Calculated properties

With LDA, we obtain for Ca1 P2 Rh2 (I4/mmm, #139) a volume of 15.0 Å³/atom.

With GFN1-xTB (tight binding), we obtain for Sn3Si5 (P-4m2) (remark: without LO-TO splitting) a highest zone-center phonon frequency of 434 cm-1.

Calculations on N4 W1 Zr3 (Pm-3m, #221) with PBEsol yield a volume of 11.3 Å³/atom.

Calculations on Mg2Si (Fm-3m) (-2.25% biaxial strain in the (001) plane) with PBEsol+D3(BJ) yield an energy relative to the unstrained cell of 10.16 meV/atom and a mean in-plane stress, positive in tension of -3.601 GPa.

With PBEsol, we obtain for cubic aluminum arsenide a mean lattice thermal conductivity at 300 K of 73.16 W/(m K) and a mean lattice thermal conductivity at 300 K with a single isotope of each element of 73.16 W/(m K). When it is measured, the thermal conductivity is 91 W/(m K) (zincblende, 298 K).

Calculations on Al2 Ga1 N3 (I4/mmm, #139) with GLLB-SC yield a mean electron effective mass of 0.58 m_e.

Calculations on Cs1 F2 Rb1 (P4/mmm, #123) with PBE yield a volume of 26.9 Å³/atom.

With B3PW91, we obtain for rock-salt BaSe (Fm-3m) a computed smallest direct gap of 3.605 eV. Experiment gives BaSe (Fm-3m) a smallest direct gap of 3.66 eV (NaCl structure, 2 K, at X).

Calculations on B2 Co2 La1 (I4/mmm, #139) (+2% uniaxial strain along [001]) with CHGNet 0.3.0 (machine-learned potential) (remark: without LO-TO splitting) yield a highest zone-center phonon frequency of 582 cm-1.

With r2SCAN, we obtain for α-magnesium metal (remark: doubtful) a mean Fermi velocity of 9.749 10⁵ m/s.

Calculations on SrSi (Cmcm) with revTPSS (remark: doubtful) yield a mean Fermi velocity of 3.631 10⁵ m/s.

With PET-OMat-S (machine-learned potential), we obtain for IrCuAl2 (P4/mmm) a bulk modulus of 169 GPa.

With PBEsol, we obtain for Cd1 Ti2 (I4/mmm, #139) a volume of 17.6 Å³/atom. Measurements on it find a volume of 18.36 Å³/atom (diffraction).

With PBEsol, we obtain for alpha-silver gallium oxide a lowest optical phonon at the zone centre (negative if imaginary) of 84.09 cm⁻¹, a mean lattice thermal conductivity at 300 K of 23.20 W/(m K), a lattice thermal conductivity across the c axis at 300 K of 19.49 W/(m K), a lattice thermal conductivity along the c axis at 300 K of 30.62 W/(m K) and a mean lattice thermal conductivity at 300 K with a single isotope of each element of 23.52 W/(m K).

Calculations on Sc2InAlN4 (R3m) with TPSS yield a volume of 11.1 Å³/atom.

With PBEsol, we obtain for Li5Cd2 (R-3m) a density of 3.480 g/cm³, a mean distance to the nearest neighbour of 2.810 Å, a lattice constant a of 4.629 Å, a lattice constant c of 20.02 Å and a mean distance from the Cd site to its 14 nearest neighbours of 3.030 Å.

With vdW-DF-cx, we obtain for C2 Mo1 Nb1 Ta1 (R3m, #160) (on the lattice of ZrNbMoC2) a density of states within about 0.2 eV of the Fermi level of 0.572 states/eV per atom.

With PET-OMAD-S (machine-learned potential), we obtain for antifluorite rubidium selenide a bulk modulus of 15 GPa.

With PBEsol, we obtain for YScIn2N4 (I-4m2) a volume of 12.7 Å³/atom.

Calculations on Ta1 W1 (Pm-3m, #221) (1 + 1 superlattice) with EAM (force field) yield a volume of 16.8 Å³/atom.

Calculations on Ge1 Ni3 (Pm-3m, #221) (on the lattice of Ni3Sn) with LDA+SOC yield a computed band gap of 0.00 eV.

With PBEsol, we obtain for B1 strontia (+0.75% biaxial strain in the (001) plane) (remark: without LO-TO splitting) a highest zone-center phonon frequency of 217 cm-1. Experimentally, unstrained SrO (Fm-3m) has a highest zone-centre phonon of 224.2 cm⁻¹ (TO mode).

Calculations on hcp Y (P63/mmc) with PBEsol yield a lowest optical phonon at the zone centre (negative if imaginary) of 87.91 cm⁻¹, a resistivity from phonons at 300 K (along c) of 31.52 μΩ cm, an electron-phonon coupling constant λ of 0.659 and an electrons' mean free path at 300 K of 2.229 nm. Measurements on it find a resistivity of 35.5 μΩ cm (α, single crystal, along c, 298 K) and an electron–phonon coupling constant of 0.3 (α).

With PET-OMAD-S (machine-learned potential), we obtain for Ag1 Al5 Ta2 (P4/mmm, #123) a volume of 16.0 Å³/atom.

Calculations on Ca1 Ni2 Si2 (I4/mmm, #139) with PBE yield a volume of 15.4 Å³/atom.

With PBE0, we obtain for oldhamite (calcium sulphide) a computed band gap of 4.03 eV. In the lab, it shows a band gap of 4.41 eV.

Calculations on LiCd2P2 (I4/mmm) (on the lattice of LiCu2P2) with PBEsol yield a density of states within about 0.2 eV of the Fermi level of 0.383 states/eV per atom, a Drude plasma energy (mean over directions) of 5.352 eV, a Drude plasma energy (in the basal plane) of 4.258 eV, a Drude plasma energy (along c) of 7.048 eV, a resistivity times mean free path, ρλ (mean over directions) of 12.24 10⁻¹⁶ Ω m² and a resistivity times mean free path, ρλ (in the basal plane) of 17.92 10⁻¹⁶ Ω m².

With PBEsol, we obtain for PdTe (palladium monotelluride) (P6_3/mmc, #194) (on the lattice of ScTe) (remark: doubtful) a mean Fermi velocity of 4.493 10⁵ m/s.

With LDA, we obtain for Heusler ZrNi2Ga a density of states within about 0.2 eV of the Fermi level of 0.773 states/eV per atom and a mean Fermi velocity of 3.259 10⁵ m/s.

With PBEsol, we obtain for lonsdaleite silicon (+0.75% shear strain between [1-100] and [11-20]) an energy relative to the unstrained cell of 0.229 meV/atom and a shear stress of 0.494 GPa.

With r2SCAN, we obtain for ScAuGe (P63mc) a volume of 18.7 Å³/atom. As measured, it has a volume of 18.34 Å³/atom (diffraction).

Calculations on sphalerite-type cadmium selenide (-0.8% biaxial strain in the (001) plane) with Stillinger-Weber (force field) yield a volume of 27.4 Å³/atom. As measured, unstrained CdSe (P63mc) has a volume of 28.05 Å³/atom (diffraction).